Computed values

With GGA-PBEsol, we obtain for Al₄NPAs₂ (I4̄, no. 82) (remark: doubtful) a one-third of the trace of the high-frequency dielectric tensor of 9.463, a lattice thermal conductivity at room temperature, averaged over x, y and z of 26.24 W/(m·K), a basal-plane (⊥ c) lattice thermal conductivity at room temperature of 27.15 W/(m·K), a κL along the c axis at room temperature of 24.43 W/(m·K), an isotopically pure lattice thermal conductivity κ_pure at room temperature, averaged over x, y and z of 26.24 W/(m·K) and a polarization-averaged long-wavelength refractive index of 3.076.

With GGA-PBEsol, we obtain for In₂SSe₂ (Imm2, no. 44) (remark: doubtful) a one-third of the trace of the high-frequency dielectric tensor of 7.832, a lattice thermal conductivity at room temperature, averaged over x, y and z of 2.746 W/(m·K), an isotopically pure lattice thermal conductivity κ_pure at room temperature, averaged over x, y and z of 2.783 W/(m·K) and a polarization-averaged long-wavelength refractive index of 2.799.

Calculations on Ca₄SeSF₄ (Cmmm, no. 65) with GGA-PBEsol yield a one-third of the trace of the high-frequency dielectric tensor of 4.184 and a polarization-averaged long-wavelength refractive index of 2.046.

Measurements on unstrained MgSiP2 (I-42d) find an electronic permittivity of 7.622 (single crystal, along c, ellipsometry). With GGA-PBEsol, we obtain for chalcopyrite magnesium silicon phosphide (+2% strain applied along the [110] axis) (remark: doubtful) a one-third of the trace of the high-frequency dielectric tensor of 8.963 and a polarization-averaged long-wavelength refractive index of 2.994.

Calculations on KRbLaYTe₃S (Pm, no. 6) with r2SCAN meta-GGA yield a one-third of the trace of the high-frequency dielectric tensor of 5.332 and a polarization-averaged long-wavelength refractive index of 2.309.

With r2SCAN meta-GGA, we obtain for Ba₄N₂FBr (R3̄m, no. 166) (remark: doubtful) a one-third of the trace of the high-frequency dielectric tensor of 4.918 and a polarization-averaged long-wavelength refractive index of 2.218.

With GGA-PBEsol, we obtain for CsLiHgSe₂ (I4̄m2, no. 119) (remark: doubtful) a one-third of the trace of the high-frequency dielectric tensor of 6.644 and a polarization-averaged long-wavelength refractive index of 2.578.

With r2SCAN meta-GGA, we obtain for Mg₃SSeTe (Cm, no. 8) a one-third of the trace of the high-frequency dielectric tensor of 4.419 and a polarization-averaged long-wavelength refractive index of 2.102.